Calculations on tetragonal KIn3Se4 (space group I422) (temperature: 600, bands: hse06, carriers: electrons, doping: 19) with AMSET without the carriers' screening of phonons (r2SCAN's bands fitted to HSE06's, with spin-orbit coupling) yield a thermoelectric power from AMSET for 10¹⁹ electrons/cm³ at 600 K of -464 μV/K, an n-type PF_max at 600 K calculated with AMSET of 13.4 μW/(cm K²), an AMSET-calculated best-axis power factor (PF) at 600 K, maximized over electron concentration of 24.2 μW/(cm K²), a best-to-worst-axis S²σ ratio at 600 K from AMSET, at the electron concentration that maximizes the best-axis S²σ of 3.1 and a maximum n-type thermoelectric figure of merit at 600 K for an assumed κ_L of 0.53.
With r2SCAN, we obtain for tetragonal Ni8Pt(100) surface (space group I4/mmm) an E_vac − E_F of 4.31 eV.
With HSE06, we obtain for BaNb2O6 (space group Pbcn) a computed energy gap of 5.10 eV. In the lab, BaNb2O6 (C2221) shows a band gap of 3.84 eV (powder, diffuse reflectance).
Calculations on tetragonal Pd4Cu3H3 (space group I4mm) (spin-orbit: if heavy) with linear response in r2SCAN yield an electron-phonon coupling constant λ of 0.33.
With r2SCAN+rVV10, we obtain for rhombohedral Bi3InS6(11-20) surface (space group R3m) a surface energy σ of 0.61 J/m^2.
With r2SCAN+U, we obtain for monoclinic Ti5B12O26 (space group C2) (remark: the magnetic order is undecided) a maximum local magnetic moment of 0.75 μ_B, a μ_0M_s of 0.07 T and a FM stabilisation energy against the most favourable competing order of -4.3 meV per magnetic atom.
Calculations on CaV2O6 (space group Pbcn) with r2SCAN+U yield a G of 54 GPa and a Young's modulus of elasticity of 140 GPa.
Calculations on tetragonal V7SbO20(101) surface (space group P4/n) with r2SCAN+rVV10 yield a surface energy σ of 0.73 J/m^2.
With r2SCAN, we obtain for B3 magnesium telluride(100) surface a surface energy σ of 0.55 J/m^2.
Calculations on orthorhombic Li2CuVSe2S2 (space group Pmm2) with r2SCAN yield a κ_L along the highest-κ direction at 300 K (r2SCAN, BTE) of 8.83 W m⁻¹ K⁻¹.
With strained cells' levels (r2SCAN, without spin-orbit coupling), we obtain for cubic ThIrSb (space group F-43m) (temperature: 900, bands: hse06, carriers: holes, doping: 19) a valence-band deformation potential of 1.0 eV.
Calculations on CoAsO4 (space group Cmmm) with r2SCAN yield a magnetic moment per atom of 0.00 Bohr magnetons per atom.
With r2SCAN+U, we obtain for orthorhombic K2CoO3 (space group Cmcm) a maximum local magnetic moment of 2.85 μ_B, a μ_0M_s of 0.00 T and a FM stabilisation energy against the most favourable competing order of -327 meV per magnetic atom.
Calculations on rhombohedral Hf4AsN4Cl2 (space group R-3m) with r2SCAN+rVV10 yield a cell volume per atom of 16.1 A^3/atom.
With r2SCAN, we obtain for gamma′-tetrairon nitride(310) surface an E_vac − E_F of 4.08 eV.
With r2SCAN+rVV10, we obtain for tetragonal aluminum antimonide (space group P-42_1m) a magnetic moment per atom of 0.00 Bohr magnetons per atom.
With r2SCAN, we obtain for triclinic CsMg6Al5Te14 (space group P1) a formation enthalpy of -0.88 eV atom⁻¹.
Calculations on cubic La4As3 (space group Pm-3m) with a learned potential, on a structure that the potential relaxed and DFT didn't yield a mean atomic volume of the structure optimised with a machine-learned potential and not with DFT of 31.93 A^3/atom, a MLIP formation energy (MLIP-relaxed structure, no DFT relaxation) of -1.426 eV atom⁻¹ and a MLIP energy above competing phases (MLIP-relaxed structure, no DFT relaxation) of 82 meV/atom.
With r2SCAN, we obtain for CsCl-type PdIn(111) surface a surface energy σ of 1.01 J/m^2.
Calculations on cubic MgAgP (space group F-43m) (temperature: 300) with HSE06 yield a κ_ph at 300 K along the most thermally conductive direction, from the BTE at the HSE06 level of 3.10 W m⁻¹ K⁻¹, an average lattice thermal conductivity without isotope scattering at 300 K from the Boltzmann transport equation using HSE06 of 3.13 W m⁻¹ K⁻¹, a 4ph share of heat-carrying phonon scattering at T = 300 K in HSE06 of 26 %, a Λ at κ_cum/κ_L = 0.5 (HSE06 phonon BTE, 300 K) of 50.4 nm, an aa component of the lattice thermal conductivity tensor at 300 K (phonon Boltzmann equation, DFT-HSE06) of 3.10 W m⁻¹ K⁻¹ and a κ_L along b at 300 K (BTE, HSE06) of 3.10 W m⁻¹ K⁻¹.
Calculations on monoclinic magnesium dimolybdate (space group P2_1/c) with HSE06 yield a computed direct band gap of 5.31 eV, a crystallographic density D_x of 3.35 g cm⁻³ and an energy above the convex hull of competing phases of 8 meV/atom.
Calculations on MnAg2 (space group Immm) with r2SCAN yield a ħω_p (minimum over directions) of 7.02 eV, a largest principal plasma frequency of 7.23 eV, a plasma frequency for light polarized along a of 7.19 eV, a b-axis plasma energy ħω_p of 7.23 eV, a c-axis plasma frequency of 7.02 eV and a root-mean-square band velocity at E_F of 9.58 10⁵ m/s.
Calculations on orthorhombic RhCuSi (space group Pnma) with r2SCAN yield a formation enthalpy of -0.48 eV atom⁻¹.
With r2SCAN, we obtain for CrNiAs2 (space group P-3m1) a G of 58 GPa and a Young's modulus of elasticity of 148 GPa.